DFT results

r2SCAN meta-GGA gives orthorhombic NaCdInI3Br (No. 62) a formation enthalpy of -0.95 eV per atom.
r2SCAN meta-GGA predicts that the (01-1) surface of KCu15InGa8Al7Te32 (P1) (remark: may be polar) has a γ_surf of 0.34 J/m2.
r2SCAN meta-GGA predicts that the (110) surface of Sr2LaTe3 (I4/mmm) has a work function Φ of 2.44 eV.
r2SCAN meta-GGA gives OsBeSi (I4mm) a bulk modulus of 256 GPa.
r2SCAN+rVV10 predicts that monoclinic TlSc13Te20 (No. 12) has a shear modulus of 17 GPa and a Young's modulus (Y) of 41 GPa.
r2SCAN meta-GGA predicts that a (111)-oriented surface of orthorhombic K3WS4 (No. 62) has a γ_surf of 0.24 J/m2.
r2SCAN meta-GGA predicts that monoclinic chromium tantalate (No. 13) has a cell volume per atom of 10.7 Å³/atom.
GGA-PBEsol gives CaNi4B (P6/mmm) a cell volume per atom of 12.0 Å³/atom.
HSE06 with spin-orbit coupling predicts that tetragonal Ge2Si (No. 111) has a HSE06 direct–fundamental gap difference including SOC of 0.06 eV and a HSE06 energy gap without minus with spin-orbit interaction of 0.08 eV.
r2SCAN meta-GGA predicts that vaterite LuBO3 (C2/c) has a density of 7.39 g cm⁻³, an energy relative to competing phases of -45 meV atom⁻¹ and a cohesive energy per atom of 7.09 eV per atom. Measurements on LuBO3 (phase not stated) find a density of 6.9 g/cm³.
r2SCAN+rVV10 gives rhombohedral NiAl2Te4 (No. 166) a magnetic moment per atom of 0.00 μ_B/atom.
HSE06 hybrid DFT gives rhombohedral Zn4Ga3Al5O16 (No. 155) an ε_∞ of 3.34, a frequency of the lowest-lying optic mode at the zone centre of 133 cm⁻¹ and a maximum phonon frequency ω_max at Γ (with NAC) of 787 cm⁻¹.
r2SCAN meta-GGA gives monoclinic MgAu2F8 (No. 14) a cell volume per atom of 13.9 Å³/atom. In the lab, it shows a volume of 14.02 Å³/atom (diffraction).
r2SCAN meta-GGA predicts that KGaTiO4 (I-4) has a formation enthalpy of -2.58 eV per atom.
HSE06 hybrid DFT gives orthorhombic cesium lead trifluoride (No. 62) a magnetic moment per atom of 0.00 μ_B/atom.
r2SCAN+rVV10 gives tetragonal Ag2CdGeSe4 (No. 111) a magnetic moment per atom of 0.00 μ_B/atom.
r2SCAN meta-GGA predicts that trigonal cadmium chloride hydroxide (No. 164) has a shear modulus of 11 GPa and a Young's modulus (Y) of 29 GPa.
r2SCAN+rVV10 gives Hf16Ta4TlC16Sb8 (P-3m1) an energy relative to competing phases of 38 meV atom⁻¹ and an electronic DOS g(E_F) of 0.29 per eV per atom.
a learned potential, on a structure that the potential relaxed and DFT didn't gives rhombohedral LaBi8Fe7B16O48 (No. 148) an equilibrium volume V_0 from ML force field relaxation only (no DFT relaxation) of 10.93 Å³/atom, an E_f (MLIP energy and geometry, not DFT-relaxed) of -2.162 eV per atom and a ΔE_MLIP vs. competing phases (MLIP-relaxed, not DFT-relaxed) of 40 meV atom⁻¹.
r2SCAN meta-GGA predicts that rhombohedral TlScO2 (No. 166) has a theoretical smallest direct gap of 1.40 eV.
RPBE predicts that a (010)-oriented surface of orthorhombic V3Ni13Zn2 (No. 65) has an O adsorption energy (RPBE) of 0.51 eV, an adsorption energy of CO calculated with the RPBE functional of -1.41 eV and a RPBE adsorption energy of O relative to that of CO of 1.93 eV.
r2SCAN+rVV10 predicts that Ba3RuO6 (P21/c) has a largest atom-resolved magnetic moment of 1.04 μ_B, a net magnetization of 0.00 T and an energetic preference for ferromagnetism over the lowest-lying alternative ordering of -1 meV per magnetic atom.
r2SCAN+U+rVV10 predicts that a (01-1)-oriented surface of triclinic nickel(II) nitrate (No. 2) has a γ_surf of 0.15 J/m2.
r2SCAN+rVV10 predicts that a (001)-oriented surface of tetragonal ordered Hg0.8Cd0.2Se (No. 119) has a γ_surf of 0.26 J/m2.